First-principles data

r2SCAN run on tetragonal CaCo4In6 (I-42m), (0 0 1) slab, film thickness 14.3 Å finished: E_vac − EF = 4.47 eV
PBEsol run on NdRh2Ge2 (I4/mmm) (remark: doubtful) finished: net spin moment = 0.70 μ_B/atom; vs observed: saturation moment per atom 0.518 μB (in a saturating field, 4.2 K, extraction magnetometry)
r2SCAN run on tetragonal Sc2NbSi2 (P4/mbm), Zr_Nb defect, 1-in-6 replacement finished: energy of substitution = -0.18 eV
SevenNet-l3i5+D3(BJ) (machine-learned potential) run on ThZr3N4I4 (I4mm) finished: volume = 22.9 Å³ per atom